DFT results

When Ga<sub>3</sub>PAsSb (Imm2, orthorhombic) is calculated with HSE06@PBE, the theoretical widest gap near the Fermi level is 0.977 eV and the theoretical gap between filled and empty levels is 0.977 eV.
We ran AM05 on an indium dopant on a lead site (site 6 of 6) in Pb<sub>6</sub>SSe<sub>3</sub>Te<sub>2</sub> (P3m1, trigonal) (sublattice concentration 1/18) (remark: doubtful: the moment doesn't fit the electron count, so bands are partly filled on this k-mesh) and found that its theoretical widest gap near the Fermi level is 0.273 eV and its theoretical gap between filled and empty levels is 0.000 eV.
When a carbon dopant on a boron site in cubic boron monoarsenide (sublattice concentration 1/27) is calculated with GGA-PBE, the theoretical widest gap near the Fermi level is 0.636 eV and the theoretical gap between filled and empty levels is 0.000 eV. Measurements on undoped BAs (zincblende, F-43m) find a band gap of 1.82 eV.
We ran PBEsol0 on Sn<sub>2</sub>S<sub>3</sub>Se (Ima2, orthorhombic) and found that its theoretical widest gap near the Fermi level is 2.196 eV and its theoretical gap between filled and empty levels is 2.196 eV.
When a neutral Br-on-As antisite (site 2 of 2) in Cu6As2P3Br3 (R3) (28-atom cell) is calculated with HSE, the theoretical widest gap near the Fermi level is 1.154 eV and the theoretical gap between filled and empty levels is 0.130 eV.
We ran PBE0 on a neutral missing silicon atom (site 1 of 3) in HfTiZr<sub>2</sub>Si<sub>4</sub>O<sub>16</sub> (C2, monoclinic) (24-atom host supercell) (remark: doubtful) and found that its theoretical widest gap near the Fermi level is 3.167 eV.
When a neutral missing oxygen atom (next to 4 Mg and 2 Zn) in Mg<sub>5</sub>ZnO<sub>6</sub> (C2/m, monoclinic) (24-atom host supercell) is calculated with GGA-PBEsol, the theoretical widest gap near the Fermi level is 2.126 eV and the theoretical gap between filled and empty levels is 2.126 eV.
When a chromium dopant on a tungsten site (site 3 of 4) in W<sub>4</sub>SeTe<sub>7</sub> (Pm, monoclinic) (12.5% Cr substitution) is calculated with rev-vdW-DF2 (remark: doubtful), the theoretical widest gap near the Fermi level is 0.464 eV and the theoretical gap between filled and empty levels is 0.464 eV.
When a neutral In-on-Cd antisite in defect chalcopyrite CdIn2Se4 (I-4) (35-atom cell) is calculated with r2SCAN+D4, the theoretical widest gap near the Fermi level is 1.343 eV and the theoretical gap between filled and empty levels is 0.000 eV. Measurements on undoped CdIn2Se4 (β, I-4) find a band gap of 1.3 eV (indirect, absorption edge).
We ran HSE06@PBE on C substituting for N (site 1 of 4) in HfSi2N4 (Cc) (1 in 16) (remark: doubtful) and found that its theoretical widest gap near the Fermi level is 1.611 eV and its net spin moment of the cell is 1 μB.
We ran LAK on AlN (F-43m) and found that its theoretical widest gap near the Fermi level is 4.362 eV and its theoretical gap between filled and empty levels is 4.362 eV. In experiments on AlN (F-43m), the band gap is 5.34 eV (zincblende).
When Sr<sub>2</sub>CaF<sub>6</sub> (P-3m1, trigonal) is calculated with PW91, the theoretical widest gap near the Fermi level is 7.306 eV and the theoretical gap between filled and empty levels is 7.306 eV.
When an indium dopant on a silicon site in SiC (carborundum) (R3m, rhombohedral) (1-in-16 doping, with +2% equibiaxial strain parallel to (111)) is calculated with GGA-PBE, the theoretical widest gap near the Fermi level is 1.274 eV and the theoretical gap between filled and empty levels is 0.000 eV. Measurements on undoped SiC (α, P63mc) find a band gap of 3.1 eV (0 K).
When a two-dimensional (2D) nanosheet of Zr<sub>2</sub>N<sub>2</sub>ClBr is calculated with r²SCAN, the theoretical widest gap near the Fermi level is 2.062 eV and the theoretical gap between filled and empty levels is 2.062 eV.
We ran HSE06@PBE on coesite (silicon(IV) oxide) and found that its theoretical widest gap near the Fermi level is 7.702 eV and its theoretical gap between filled and empty levels is 7.702 eV. In the lab, SiO2 (amorphous, fused silica) shows a band gap of 8.9 eV.
We ran WC on InGaAl2N4 (Pm) and found that its theoretical widest gap near the Fermi level is 1.540 eV and its theoretical gap between filled and empty levels is 1.540 eV.
We ran GGA-PBEsol on a neutral missing oxygen atom (next to 3 Al) in In<sub>2</sub>ScAlO<sub>6</sub> (P-6m2, hexagonal) (40-atom host supercell) and found that its theoretical widest gap near the Fermi level is 1.188 eV and its theoretical gap between filled and empty levels is 0.433 eV.
We ran HSE06@PBE on a neutral Se vacancy (site 2 of 2) in Ga2TeSe (P3m1) (32-atom cell) and found that its theoretical widest gap near the Fermi level is 0.398 eV and its theoretical gap between filled and empty levels is 0.398 eV. In the lab, GaTe0.5Se0.5 (alloy, monoclinic, C2/m) shows a band gap of 1.8 eV (nanostructure, photoluminescence).
When Al<sub>2</sub>PAs (R3m, rhombohedral) (+1% in-plane biaxial strain, (0001)-oriented (pseudocubic {111})) is calculated with HSEsol, the theoretical widest gap near the Fermi level is 2.045 eV and the theoretical gap between filled and empty levels is 2.045 eV.
When a barium dopant on a potassium site (9-fold site) in K<sub>4</sub>HgP<sub>2</sub> (R-3m, rhombohedral) (biaxial ε<sub>∥</sub> = +0.8% on (0001), 25% Ba) is calculated with LDA, the theoretical widest gap near the Fermi level is 0.665 eV and the theoretical gap between filled and empty levels is 0.000 eV.
We ran HSE06@PBE on a neutral phosphorus-on-arsenic antisite (site 3 of 3) in Ca<sub>2</sub>Be<sub>4</sub>As<sub>3</sub>P (P1, triclinic) (50-atom host supercell) and found that its theoretical widest gap near the Fermi level is 1.452 eV and its theoretical gap between filled and empty levels is 1.452 eV.
We ran HSE03 on a neutral missing beryllium atom in BeMg<sub>2</sub>S<sub>2</sub>Se (P3m1, trigonal) (24-atom host supercell) and found that its theoretical widest gap near the Fermi level is 2.627 eV, its theoretical gap between filled and empty levels is 0.597 eV, its net spin moment of the cell is 1.998 μB and its largest spin moment on one atom is 0.396 μB.
We ran GGA-PBE on a neutral platinum-on-tin antisite in half-Heusler TiPtSn (24-atom host supercell) and found that its theoretical widest gap near the Fermi level is 0.313 eV and its theoretical gap between filled and empty levels is 0.000 eV.
We ran B3LYP on N substituting for O (site 5 of 5) in Ag2Nb4O11 (R3c) (1 in 22) (remark: doubtful) and found that its theoretical widest gap near the Fermi level is 1.929 eV. Measurements on undoped Ag2Nb4O11 (R3c) find a band gap of 3.1 eV.
We ran r²SCAN on a phosphorus dopant on an antimony site in AlSb (aluminium antimonide) (sublattice concentration 1/16) and found that its theoretical widest gap near the Fermi level is 1.427 eV and its theoretical gap between filled and empty levels is 1.427 eV. Experimentally, undoped AlSb (F-43m) has a band gap of 1.63 eV (300 K, bulk).
When GeSi7 (P-4m2) (under -3% of biaxial strain in the (001) plane) is calculated with PBE0@PBE, the theoretical widest gap near the Fermi level is 1.390 eV and the theoretical gap between filled and empty levels is 1.390 eV.
When Li<sub>2</sub>MgMn<sub>3</sub>O<sub>8</sub> (R-3m, rhombohedral) is calculated with HSE, the theoretical widest gap near the Fermi level is 3.518 eV, the theoretical gap between filled and empty levels is 3.518 eV and the largest spin moment on one atom is 2.692 μB. Experimentally, Li2MgMn3O8 (cation-ordered cubic spinel, P4332) has an ordered moment of 3 μB (powder, for Mn, 1.8 K, SQUID magnetisation isotherm up to 7 T).
We ran GGA-PBE on a nitrogen dopant on an oxygen site (site 3 of 4) in titanium(IV) oxide-B (6.25% N substitution) and found that its theoretical widest gap near the Fermi level is 1.366 eV and its theoretical gap between filled and empty levels is 0.616 eV. Experiment gives TiO2 (TiO2 (B), C2/m) a band gap of 3.0 eV (n-type).
When a neutral missing zinc atom (site 1 of 4) in MgZn<sub>4</sub>Te<sub>5</sub> (Cm, monoclinic) (30-atom host supercell) is calculated with GGA-PBEsol (remark: doubtful), the theoretical widest gap near the Fermi level is 1.037 eV.
When a neutral missing copper atom (site 4 of 4) in InCu<sub>7</sub>O<sub>4</sub> (C2/m, monoclinic) (24-atom host supercell) is calculated with GGA-PBEsol, the theoretical widest gap near the Fermi level is 0.231 eV and the theoretical gap between filled and empty levels is 0.000 eV.
When a neutral Bi vacancy (site 1 of 3) in BiTe (P-3m1) (36-atom cell) is calculated with r2SCAN+D4 (remark: doubtful: the moment doesn't fit the electron count, so bands are partly filled on this k-mesh), the theoretical widest gap near the Fermi level is 0.260 eV and the theoretical gap between filled and empty levels is 0.000 eV.
When a zinc dopant on an aluminum site (site 3 of 3) in InAlSe<sub>2</sub> (Cm, monoclinic) (11.1% Zn substitution) is calculated with r2SCAN+D4, the theoretical widest gap near the Fermi level is 1.171 eV and the theoretical gap between filled and empty levels is 0.093 eV.